Simulation summary

According to revPBE, rhombohedral Zn<sub>2</sub>STe [R3m] (remark: doubtful: it includes the strain energy of another functional's geometry) has an E<sub>form</sub> of -0.5 eV atom⁻¹.
According to PET-OMat-S (machine-learned potential), the (11-20) surface of HfTaN2 [P-6m2] (7.6 Å film) has a surface energy of 2.1 J m⁻².
According to r2SCAN meta-GGA, orthorhombic MgGeCSe [Pmm2] (remark: doubtful) has a hole conductivity effective mass (directional harmonic mean) of 0.591 mₑ.
According to MACE-MPA-0+D3(BJ) (machine-learned potential), the monoclinic Sb<sub>2</sub>SeTe<sub>2</sub> (010) surface [Cm] (4.2 Å slab) has a surface energy of 0.4 J m⁻².
At the SevenNet-0 (machine-learned potential) level, the (110) surface of beta-HgS [F-43m] (12.5 Å film) shows a surface energy of 0.1 J m⁻².
At the r2SCAN+rVV10 level, the (11-20) surface of MgZrN2 [R-3m] (8.0 Å film) shows a theoretical E<sub>g</sub> of 1.1 eV.
According to PBE+D3(BJ), a sheet of Mo2S3Se [P2/m] (1 layer) has a mean distance to the closest neighbouring atom of 2.421 Å, a distance between the outermost atomic planes of 3.294 Å, a lattice constant a of 3.184 Å and a b-axis length of 5.510 Å.
At the r2SCAN meta-GGA level, a sheet of alpha-MoO3 [Pnma] (1 layer) shows an electron affinity (EA) of 6.9 eV. When MoO3 (Pnma) is measured, the electron affinity is 6.4 eV.
According to GGA-PBEsol, the tetragonal Ti<sub>4</sub>CN (100) surface [I-4m2] (4.2 Å slab) has a work function of 3.6 eV.
According to GGA-PBE, a neutral C interstitial in Hf [Fm-3m] (27-atom cell) has an average DOS within approximately ±0.4 eV of the Fermi level of 1.343 states/eV per atom.
According to PET-MAD-S 1.6 (machine-learned potential), monoclinic In<sub>2</sub>Al<sub>5</sub>AsP<sub>6</sub> [Cm] has a G<sub>Hill</sub> of 40.41 GPa, a VRH-averaged elastic modulus E of 102.3 GPa, a largest normal-mode wavenumber at the simulation cell's Brillouin-zone center of 437.2 cm⁻¹, a Poisson's ratio (Hill) of 0.265, an empirically predicted hardness H<sub>V</sub> of 6.102 GPa and an aggregate compressional wave velocity V<sub>P</sub> of 6.156 km/s.
According to SevenNet-l3i5 (machine-learned potential), the hexagonal Co-Ag compound CoAg (11-20) surface [P-6m2] (6.6 Å slab) has a surface energy of 1.1 J m⁻².
According to vdW-DF, an isolated sheet of tetragonal LaOBiS<sub>2</sub> (1L) has a theoretical E<sub>g</sub> of 1.0 eV. When bulk LaOBiS2 (layered BiS2-type, P4/nmm) is measured, the band gap is 1.1 eV (ceramic, 300 K, ultraviolet photoemission).
At the GGA-PBEsol level, orthorhombic yttrium scandium aluminum nitride YSc<sub>3</sub>AlN<sub>5</sub> [Imm2] shows an E<sub>form</sub> of -1.8 eV atom⁻¹.
According to GGA-PBEsol, orthorhombic scandium indium nitride ScInN<sub>2</sub> [Pmmn] has a θ<sub>D</sub> from the mean sound velocity of 604.5 K.
According to r2SCAN meta-GGA, the neutral point defect V<sub>Si</sub> (site 3 of 6) in monoclinic MoSi<sub>3</sub>C<sub>4</sub> [Cm] (32-atom simulation cell, with respect to the elemental phases) (remark: doubtful: it includes the strain energy of another functional's geometry) has a defect formation energy of 5.4 eV.
At the GGA-PBEsol level, Y substituting for Ba (site 2 of 2) in Ba3Hf2SnO9 [P4/mmm] (1 in 6) shows a substitution energy E<sub>sub</sub> of 0.8 eV.
According to GGA-PBEsol, rock-salt SnAs [Fm-3m] has a lattice constant a of 5.709 Å, a D<sub>calc</sub> of 6.913 g cm⁻³, a mean distance to the closest neighbouring atom of 2.854 Å and a smallest interatomic separation of 2.854 Å. Measurements on SnAs (Fm-3m) find a = 5.681 Å (NaCl type).
According to GGA-PBEsol, the neutral point defect As<sub>i</sub> in tetragonal cadmium arsenide CdAs<sub>2</sub> [I4<sub>1</sub>22] (As-rich environment, 24 atoms per supercell) has a defect formation energy of 1.6 eV.
At the HSE06 hybrid DFT level, trigonal gallium aluminum nitride GaAl<sub>5</sub>N<sub>6</sub> [P31m] shows a theoretical largest eigenvalue gap in the neighborhood of the Fermi level of 5.196 eV and a theoretical electronic gap between occupied and empty levels of 5.196 eV.
At the GGA-PBEsol level, the neutral point defect N<sub>i</sub> in orthorhombic tungsten molybdenum silicide WMoSi<sub>4</sub> [Cmme] (simulation box of 36 atoms) shows an average DOS within approximately ±0.4 eV of the Fermi level of 0.154 states/eV per atom.
According to HSE06 hybrid DFT, the (11-20) surface of InSc2N3 [P3m1] (3.4 Å film) has an ionization energy of 4.6 eV.
At the r2SCAN+D3(BJ) level, the neutral point defect V<sub>Se</sub> in trigonal Hf<sub>2</sub>S<sub>3</sub>Se [P3m1] (24-atom simulation cell, with respect to the elemental phases) shows a defect formation energy of 4.1 eV.
At the r2SCAN meta-GGA level, the rock-salt InN (001) surface [Fm-3m] (18.6 Å slab) shows a mean distance to the closest neighbouring atom of 2.323 Å, a film thickness (nucleus to nucleus) of 16.31 Å and a smallest interatomic separation of 2.311 Å.
At the PET-OMAD-S (machine-learned potential) level, the trigonal Si<sub>3</sub>Ge<sub>2</sub>Sn (11-20) surface [P3m1] (d<sub>slab</sub> = 8.1 Å, hydrogen termination) shows a surface formation energy with respect to the bulk and H<sub>2</sub> molecules of 0.185 J m⁻².
At the RPBE level, the zinc-blende SnGe (110) surface (d<sub>slab</sub> = 8.8 Å, hydrogen termination) shows an ionization energy of 4.5 eV.
At the GGA-PBEsol level, the orthorhombic Li<sub>2</sub>HOI (001) surface [Pnma] (13.0 Å slab) shows an ionization energy of 5.8 eV.
According to DFT-LDA, an isolated sheet of monoclinic tin zirconium fluoride SnZrF<sub>6</sub> [P2/c] (1L) has an electron affinity (EA) of 2.2 eV.
At the PW91 level, the alpha-NaFeO2-type SrHfN<sub>2</sub> (11-20) surface (8.2 Å slab) shows a theoretical E<sub>g</sub> of 0.4 eV.
According to revPBE, cubic Fe [Fm-3m] (remark: doubtful) has an average DOS within approximately ±0.4 eV of the Fermi level of 1.769 states/eV per atom.
At the optB86b-vdW level, a (11-20) film of NbN (about 7 Å thick, with Ta for the outermost Nb) shows a work function of 4.7 eV.
At the DFT-LDA level, Y2LaScSi4O14 [C2] shows an E<sub>mix</sub> (ref. YScSi<sub>2</sub>O<sub>7</sub> and YLaSi<sub>2</sub>O<sub>7</sub>, both C2) of 21.23 meV atom⁻¹.